DFT results

## ZnSbTe (space group Pnma)
r2SCAN results
volume: 30.4 A^3/atom

## Sr3Th3F16 (space group P31m)
r2SCAN+rVV10 results
volume: 14.3 A^3/atom

## LuAu3O6 (space group C2/m)
r2SCAN results
volume: 14.3 A^3/atom

## BaFeO4 (space group Pnma)
HSE06 results
volume: 15.4 A^3/atom
experiment: volume = 15.08 Å³/atom (diffraction)

## Y3ThN4 (space group R-3m)
r2SCAN+rVV10 results
volume: 15.2 A^3/atom

## KZnP (space group P63/mmc)
r2SCAN+rVV10 results
volume: 23.7 A^3/atom
experiment: volume = 24.48 Å³/atom (diffraction)

## YRhGeO5 (space group Pbam)
r2SCAN results
volume: 11.3 A^3/atom

## Ca4Pd16Al4B (space group P4/mmm), spin-paired calculation
r2SCAN results
volume: 15.7 A^3/atom

## KPb5ScO12 (space group Pnma)
r2SCAN+rVV10 results
volume: 15.0 A^3/atom

## Nb2Mo3Ni7P11S2 (space group P3m1)
r2SCAN results
volume: 14.1 A^3/atom

## BaCu4Se3 (space group P4/mmm)
r2SCAN results
volume: 19.5 A^3/atom

## RaCu2TiS4 (space group P3121)
r2SCAN+rVV10 results
volume: 22.2 A^3/atom

## V5S9 (space group P-3m1)
r2SCAN results
volume: 17.9 A^3/atom

## Rh2(TeO3)3 (space group P63/m)
r2SCAN results
volume: 19.2 A^3/atom

## GaTiW3Si8N16 (space group P-6m2)
r2SCAN results
volume: 11.9 A^3/atom

## Hf3CuC2 (space group P63/mmc)
r2SCAN results
volume: 14.4 A^3/atom

## MgBeAlF7 (space group P213)
HSE06 results
volume: 13.7 A^3/atom

## ordered Sn0.1Si0.9 (space group Imm2)
r2SCAN results
volume: 21.4 A^3/atom

## ZnGeTeO6 (space group P312)
HSE06 results
volume: 10.8 A^3/atom

## La3Ni7Ge (space group Pn-3m)
r2SCAN results
volume: 16.6 A^3/atom

## Nb7Tl2C6 (space group P-3m1)
r2SCAN results
volume: 13.5 A^3/atom

## delafossite CuCoO2 (space group R-3m)
r2SCAN results
volume: 9.8 A^3/atom
experiment: volume = 10.05 Å³/atom (diffraction)

## Sm2HfN3 (space group Immm)
r2SCAN results
volume: 15.6 A^3/atom

## L12 YPt3 (space group Pm-3m)
r2SCAN results
volume: 17.2 A^3/atom
experiment: volume = 16.93 Å³/atom (diffraction)

## TiFe24Zn7 (space group Cm)
r2SCAN results
volume: 12.3 A^3/atom

## Sc6Mg2B8F (space group P3m1)
r2SCAN results
volume: 12.9 A^3/atom

## HfO2 (space group Pbcn)
r2SCAN results
volume: 12.2 A^3/atom
experiment: HfO2 (P21/c): volume = 11.53 Å³/atom (diffraction)

## spinel ZnAl2S4
r2SCAN results
volume: 17.9 A^3/atom
experiment: volume = 17.88 Å³/atom (diffraction)

## Ni7Ti9O24 (space group R3)
r2SCAN results
volume: 10.2 A^3/atom

## Na8Au2Te5Cl30 (space group P-1)
r2SCAN results
volume: 28.6 A^3/atom

## Li5TlO4 (space group Pmmn)
r2SCAN results
volume: 11.0 A^3/atom
experiment: Li5TlO4 (P42/nmc): volume = 10.34 Å³/atom (diffraction)

## Mn13Ge2I24 (space group P-31c)
r2SCAN+U+rVV10 results
volume: 33.5 A^3/atom